First-principles data

At the G0W0+BSE level, AlLaSe2 (Cm) (pressurized to 3 GPa) shows a median energy of optical excitations of 3.403 eV.
According to PBEsol, AsBaBiO6 (P312) has an E_f of -1.65 eV/atom.
At the r2SCAN level, Co4FeNi8 (C2/m) (pressurized to 4 GPa) shows a net magnetization of 1.21 μ_B/atom.
According to PBEsol, Co3Ag4Cu (P2/m) has an a of 4.734 Å, a unit-cell parameter b of 2.649 Å, a c-axis lattice parameter of 8.818 Å, a density of 10.11 g/cm3, an average nearest-neighbor distance ⟨dNN⟩ of 2.573 Å and a lattice angle β of the conventional cell of 93.58 degrees.
At the HSE06 level, CdNi5 (Cmmm) (remark: doubtful: it includes the strain energy of another functional's geometry) shows an E_f of 0.05 eV/atom.
At the PBEsol level, BiMgPb2Sb (Cmc2_1) shows a bulk modulus of 33 GPa.
According to SevenNet-l3i5 (machine-learned potential), In3Lu (Pm-3m) has a volume of 24.5 A^3/atom. When it is measured, the volume is 23.59 Å³/atom (diffraction).
At the HSE06 level, CuV2O6 (copper metavanadate) (P-1) (ε_[001] = +1%, uniaxial) shows a longest O–X distance (X = first-shell neighbor) of 1.982 Å.
According to GW (G₀W₀@HSE06), Li2HgGeS2Se2 (Fmm2) has a calculated Eg of 2.73 eV.
According to rVV10, CCrFe2Sn (P4/mmm) ((001) in-plane biaxial strain of -1%) has a density of states within about 0.2 eV of the Fermi energy of 0.847 states/eV per atom, a DOS spin polarization near EF of -5.37 % and a maximum atom-resolved spin moment of 1.182 μ_B.
According to PET-OMat-S (machine-learned potential), CoFeMn4 (P2_1/m) (remark: doubtful: it relaxed to a cell whose proportions differ from the given one's by over 8%) has a volume of 11.1 A^3/atom.
According to r2SCAN, Ga2AlBP3Sb (P3m1) (+0.75% biaxial strain in the (0001) plane) has a calculated Eg of 0.00 eV.
According to PBEsol, Al5Cu4Ta (P4/mmm) has a volume of 13.6 A^3/atom.
At the r2SCAN level, BaF10Sc2Sr (C2) shows a volume of 18.1 A^3/atom.
According to PBEsol, LuBr3 (lutetium bromide) (P6_3/m) has a volume of 32.0 A^3/atom.
According to r2SCAN, AgAuNiSb (P3m1) has an E_f of 0.24 eV/atom.
At the r2SCAN level, Cs2PbTe2 (Ibam) (+2.4% biaxial strain in the (001) plane, other dimensions held) (remark: doubtful) shows a hole eff. mass (directional harmonic avg.) of 7.895 m0.
According to r2SCAN, Bi2K2SSc2 (I4/mmm) (remark: doubtful: it includes the strain energy of another functional's geometry) has an E_f of -1.16 eV/atom.
At the MEAM (force field) level, Al3Fe5 (Im-3m) shows a volume of 12.4 A^3/atom.
At the optB88-vdW level, SnGeSi4N8 (Pm) shows a hole eff. mass (directional harmonic avg.) of 1.289 m0.
At the r2SCAN level, FePtTa3 (Cmme) (with the lattice vectors of Ta3FeNi) shows a density of states within about 0.4 eV of the Fermi energy of 0.731 states/eV per atom, a DOS spin polarization near EF of -14.41 % and a maximum atom-resolved spin moment of 2.436 μ_B.
At the r2SCAN level, CuOPTh (P4/nmm) shows a volume of 15.7 A^3/atom.
According to r2SCAN, stannite copper cadmium tin selenide (I-42m) (ε_[100] = -1%, uniaxial) has a volume of 24.5 A^3/atom. Experiment gives unstrained Cu2CdSnSe4 (I-42m) a volume of 24.26 Å³/atom (diffraction).
According to PET-MAD-S 1.6 (machine-learned potential), In5P3Sb2 (Imm2) has a Debye temperature derived from elastic moduli of 241.7 K.